1. LaHgGa in P63mc, (10-12) surface: r2SCAN (remark: on the Ga side of (10−12), C next to La, H to Ga and La) ΔE‡_diss(CH<sub>4</sub>*, r²SCAN) 1.20 eV, r2SCAN CH<sub>4</sub>(g) dissociative chemisorption barrier 0.972 eV, transition-state (TS) energy for CH<sub>4</sub> splitting at the r2SCAN level 0.97 eV
2. gadolinium chloride (GdCl<sub>3</sub>) in C2/m: r²SCAN+rVV10 atomic volume 31 Å³ per atom; vs observed: GdCl3 (P63/m): volume = 24.09 Å³/atom (diffraction)
3. Ti<sub>3</sub>Ru intermetallic in Immm, (010)-oriented surface: r2SCAN work function 4.5 eV
4. Ba2ZnSb2 in Ibam, (110) surface: r²SCAN+rVV10 surface energy 0.6 J m-2
5. thallium antimony telluride (TlSbTe<sub>2</sub>) in R-3m: HSE06 computed bandgap energy 0.4 eV
6. Al<sub>5</sub>C<sub>3</sub>N in P6<sub>3</sub>mc, compare: mixture: LDA against the same mixture relaxed again LDA energy relative to the mixture of competing phases 52 meV per atom
7. Bi2O2S in Pnnm, Ge on Bi's site: the study of a defect in HSE06 (with r²SCAN's lattice and size correction) depth of the defect donor level from the conduction band edge (HSE06 hybrid functional) 0.23 eV, HSE06 defect acceptor level above the VBM 1.42 eV, deepest defect level from the nearest band edge (HSE06) 0.53 eV
8. cubic scandium nitride, no spin: r2SCAN volumetric mass density 4.30 g/cc, cohesive energy per atom 6.59 eV/atom; vs observed: ScN (cubic, Fm-3m): density = 4.21 g/cm³ (theoretical (fully dense) density); ScN (rock-salt, Fm-3m): cohesive energy = 6.7 eV per atom
9. Sc<sub>4</sub>InSe<sub>6</sub> (scandium indium selenide) in Cmcm: r²SCAN+rVV10 shear modulus G 33 GPa, E-modulus 81 GPa
10. BaThCl<sub>6</sub> (barium thorium chloride) in P-6: r²SCAN+U, at the ground state's structure estimated energy separation from the Ce³⁺ 5d state to the conduction band minimum 0.09 eV
11. NaVTeO6 in P-31c: HSE06 computed direct gap E<sub>g</sub>^dir 3.13 eV
12. Hf4ZrC5 in I4/m: PBEsol magnetic moment 0.0 μB/atom